DFT results

* AuSi₇C₈ [Cm], long dopant–dopant distance: DFT-LDA calculated width of the largest electronic gap close to E_F 0.867 eV, calculated energy separation between the highest filled and lowest empty states 0.000 eV
* KNa₂Au₃P₂ [R-3m], As substituting for P (AsP), 1 out of 16: HSE calculated width of the largest electronic gap close to E_F 0.968 eV, calculated energy separation between the highest filled and lowest empty states 0.968 eV
* MgCd4Hg3S8 [P3m1], neutral Hg-on-Cd antisite (site 4 of 4), 48-atom cell: r²SCAN calculated width of the largest electronic gap close to E_F 0.725 eV, calculated energy separation between the highest filled and lowest empty states 0.725 eV
* BaCu2GeS4 [P3121], neutral Cu vacancy, 24-atom cell: rev-vdW-DF2 calculated width of the largest electronic gap close to E_F 1.437 eV, calculated energy separation between the highest filled and lowest empty states 0.000 eV [experimental value: undoped BaCu2GeS4 (P3121): band gap = 2.47 eV (powder)]
* magnesium orthogermanate (Mg₂GeO₄) [I4₁/amd], Ru substituting for Ge (RuGe), 1 out of 4: r2SCAN0 calculated width of the largest electronic gap close to E_F 3.637 eV, calculated energy separation between the highest filled and lowest empty states 3.637 eV [experimental value: Mg2GeO4 (spinel, Fd-3m): optical gap = 5.1 eV (film, spectroscopic ellipsometry)]
* zirconium silicate (ZrSiO₄) [I4₁/amd], Sc substituting for Zr (ScZr), 25% Sc substitution: MVS calculated width of the largest electronic gap close to E_F 5.334 eV, calculated energy separation between the highest filled and lowest empty states 0.000 eV [experimental value: undoped ZrSiO4 (body-centred tetragonal, I41/amd): band gap = 6.5 eV (approximate experimental value)]
* Sc₂Ga₂AlN₅ [C2/m], neutral antisite Al on the Sc sublattice (AlSc), 30-atom supercell: HSE calculated width of the largest electronic gap close to E_F 3.100 eV, calculated energy separation between the highest filled and lowest empty states 3.100 eV
* AgNCO [P21/m], Se substituting for O, 1 in 8: HSE06+D3(BJ) calculated width of the largest electronic gap close to E_F 3.855 eV, calculated energy separation between the highest filled and lowest empty states 3.855 eV
* Bi₂OSF₂ [Pmc2₁]: RS-DDH calculated width of the largest electronic gap close to E_F 3.588 eV, calculated energy separation between the highest filled and lowest empty states 3.588 eV
* CsZn₄P₃ [P4/mmm], Ge substituting for P (GeP) (8-fold site), 1 out of 12: r²SCAN calculated width of the largest electronic gap close to E_F 0.209 eV, calculated energy separation between the highest filled and lowest empty states 0.000 eV
* Ga₂Se₂Te [I4₁md]: HSE calculated width of the largest electronic gap close to E_F 2.659 eV, calculated energy separation between the highest filled and lowest empty states 2.659 eV
* zirconium trisulfide (ZrS₃) [P2₁/m], Ti substituting for Zr (TiZr), 1 out of 8: HSE06+D3(BJ) calculated width of the largest electronic gap close to E_F 1.891 eV, calculated energy separation between the highest filled and lowest empty states 1.891 eV [experimental value: undoped ZrS3 (P21/m): band gap = 1.91 eV]
* orthorhombic magnesium metasilicate perovskite, Ta substituting for Mg (TaMg), 1 out of 8: HSE (remark: doubtful: the moment doesn't fit the electron count, so bands are partly filled on this k-mesh) calculated width of the largest electronic gap close to E_F 5.883 eV, calculated energy separation between the highest filled and lowest empty states 0.000 eV, net μ_spin per cell 1.25 Bohr magnetons, largest atomic spin magnetic moment 0.903 Bohr magnetons [experimental value: undoped MgSiO3 (enstatite, Pbca): band gap = 8.8 eV (300 K, normal-incidence specular reflectance)]
* Ge3Si5 [I-42m], P substituting for Ge (site 1 of 2), 1 in 12: HSE calculated width of the largest electronic gap close to E_F 0.741 eV, calculated energy separation between the highest filled and lowest empty states 0.000 eV
* Mg3CdZn2O6 [C222], neutral Mg vacancy (site 1 of 2), 48-atom cell: r2SCANh calculated width of the largest electronic gap close to E_F 2.036 eV, calculated energy separation between the highest filled and lowest empty states 0.399 eV, net μ_spin per cell 2 Bohr magnetons, largest atomic spin magnetic moment 0.548 Bohr magnetons
* InAl2AsSb2 [P1], neutral O interstitial, 48-atom cell: HSE calculated width of the largest electronic gap close to E_F 0.890 eV
* MgZn₅S₃Se₃ [Cm], P substituting for S (PS) (next to 2 Mg and 2 Zn), 11.1% P substitution: HSE calculated width of the largest electronic gap close to E_F 1.918 eV, calculated energy separation between the highest filled and lowest empty states 0.471 eV, net μ_spin per cell 1 Bohr magnetons, largest atomic spin magnetic moment 0.372 Bohr magnetons
* zinc silicate-V, Mg substituting for Zn (MgZn) (site 3 of 3), 1 out of 8: HSE calculated width of the largest electronic gap close to E_F 4.483 eV, calculated energy separation between the highest filled and lowest empty states 4.483 eV [experimental value: undoped Zn2SiO4 (willemite, R-3): band gap = 5.4 eV]
* silver tetracyanoborate (AgBC₄N₄) [P-43m], Ni substituting for Ag (NiAg), 1 out of 4: HSE calculated width of the largest electronic gap close to E_F 1.781 eV, calculated energy separation between the highest filled and lowest empty states 1.184 eV, net μ_spin per cell 1 Bohr magnetons, largest atomic spin magnetic moment 1.055 Bohr magnetons
* MgZn5S4Se2 [Cm], Cu substituting for Zn (site 4 of 5), 1 in 10: TASK calculated width of the largest electronic gap close to E_F 3.191 eV, calculated energy separation between the highest filled and lowest empty states 0.000 eV
* magnesium peroxide (MgO₂) [Pa-3], Y substituting for Mg (YMg), 1 out of 16: DD-r2SCANH calculated width of the largest electronic gap close to E_F 5.919 eV, calculated energy separation between the highest filled and lowest empty states 0.000 eV, net μ_spin per cell 1 Bohr magnetons, largest atomic spin magnetic moment 0.086 Bohr magnetons [experimental value: MgO2 (Pa-3): optical gap = 4.41 eV (nanostructure, UV-Vis absorption)]
* MgCdHgS₃ [P3m1], Al substituting for Hg (AlHg) (site 2 of 2), 1 out of 6: HSE (remark: doubtful: the k-mesh, or the interpolation on it, may be too coarse) calculated width of the largest electronic gap close to E_F 0.865 eV, net μ_spin per cell 0.000 Bohr magnetons, largest atomic spin magnetic moment 0.000 Bohr magnetons
* CaMg₅Se₆ [C2/m]: DD-PBE0 calculated width of the largest electronic gap close to E_F 3.259 eV, calculated energy separation between the highest filled and lowest empty states 3.259 eV
* KLi2As [R-3m], Se substituting for As, 1 in 16: r2SCAN+D3(BJ)-ATM calculated width of the largest electronic gap close to E_F 0.896 eV, calculated energy separation between the highest filled and lowest empty states 0.000 eV
* Y3Sc2In3N8 [Cm], Zr substituting for Sc (site 2 of 2), 1 in 4: r²SCAN calculated width of the largest electronic gap close to E_F 1.274 eV, calculated energy separation between the highest filled and lowest empty states 0.000 eV
* Ba₂YB₂O₆Cl [P2₁/m], neutral vacancy on the B sublattice (VB) (site 1 of 2), 48-atom supercell: evGW0@r2SCAN (remark: doubtful) calculated width of the largest electronic gap close to E_F 3.272 eV
* Mg₂SnGeN₄ [Pmn2₁], In substituting for Mg (InMg), 1 out of 8: HSE calculated width of the largest electronic gap close to E_F 2.232 eV, calculated energy separation between the highest filled and lowest empty states 0.000 eV
* CaWO4 [I41/a]: DD-RSH-CAM calculated width of the largest electronic gap close to E_F 7.597 eV, calculated energy separation between the highest filled and lowest empty states 7.597 eV
* Sn2Si3C2Ge3 [C2], Sb substituting for Sn, 1 in 6: HSE calculated width of the largest electronic gap close to E_F 0.301 eV, calculated energy separation between the highest filled and lowest empty states 0.000 eV
* Tl₂HgSiTe₄ [I-42m], neutral vacancy on the Si sublattice (VSi), 32-atom supercell: r2SCAN+rVV10 calculated width of the largest electronic gap close to E_F 0.612 eV, calculated energy separation between the highest filled and lowest empty states 0.612 eV
* O₂I [P2₁/c], neutral vacancy on the I sublattice (VI) (4-fold site), 24-atom supercell: mTASK (remark: doubtful) calculated width of the largest electronic gap close to E_F 1.252 eV
* monoclinic indium vanadate [C2/m], S substituting for O (S_O) (site 1 of 5), 1 out of 32: GGA-PBEsol calculated width of the largest electronic gap close to E_F 2.799 eV, calculated energy separation between the highest filled and lowest empty states 2.799 eV